We ran LDA on GaB2N2P in I-4m2 and found that its directionally averaged hole effective mass (harmonic mean) is 0.333 m0, its isotropic shear modulus μ (Hill approximation) is 171.7 GPa, its VRH-averaged elastic modulus E is 410.7 GPa, its elastic constant C11 is 470.3 GPa and its elastic constant C12 is 41.70 GPa.

We ran MACE-MPA-0 (machine-learned potential) on Al2Mo in P6/mmm and found that its lowest optical phonon frequency at Γ (imaginary shown as negative) is -28.04 1/cm.

We ran PBEsol on zircon-type lutetium vanadate in I41/amd (P = 6 GPa) and found that its average volume per atom is 12.2 Å^3/atom. In the lab, LuVO4 (I41/amd) at ambient pressure shows a volume of 12.80 Å³/atom (298 K, diffraction).

We ran PBEsol on NbHfN in P4/nmm and found that its formation energy per atom is -1.21 eV per atom.

When metallic silver (Ag) in Fm-3m is calculated with GFN1-xTB (tight binding), the average volume per atom is 18.9 Å^3/atom. Experiment gives it a volume of 17.06 Å³/atom (diffraction).

When ordered Mg0.5Zn0.5Se in R-3m is calculated with PBEsol, the lowest optical phonon frequency at Γ (imaginary shown as negative) is 54.93 1/cm.

We ran PBEsol on β′-AgMg and found that its density is 6.195 g/cm³, its nearest-neighbor distance averaged over all atoms is 2.844 Å, its a-axis length is 3.284 Å and its avg. NN distance at the Ag site (8 neighbors) is 2.844 Å. As measured, AgMg (Pm-3m) has a density of 6.042 g/cm³ (single crystal, 298 K) and a = 3.32 Å (B2).

When rock-salt lead monotelluride is calculated with PET-OMAD-S (machine-learned potential), the isotropic shear modulus μ (Hill approximation) is 19.82 GPa, the VRH-averaged elastic modulus E is 50.95 GPa, the elastic constant C11 is 114.9 GPa, the elastic constant C12 is 1.93 GPa, the elastic constant C44 is 8.03 GPa and the largest normal-mode wavenumber at the simulation cell's Brillouin-zone center is 71.52 1/cm. In experiments on it, the shear modulus is 21.1 GPa (300 K, ultrasonic pulse-echo), the Young's modulus is 56.9 GPa, the C11 is 107.2 GPa (altaite, 298 K), the C12 is 7.7 GPa (single crystal, 298 K, adiabatic) and the C44 is 13.43 GPa (rock salt, 300 K).